DFT results

With PBEsol, we obtain for hcp Y (-1.2% biaxial strain in the (0001) plane) a strain normal to the (0001) plane of 0.715 %. Calculations on C14 ScFe<sub>2</sub> (spins ferromagnetic) with LDA yield a magnetic moment of 0.75 μB per atom. In experiments on ScFe2 (P63/mmc), the net moment is 0.967 μB/atom (at 4.2 K, by magnetometry).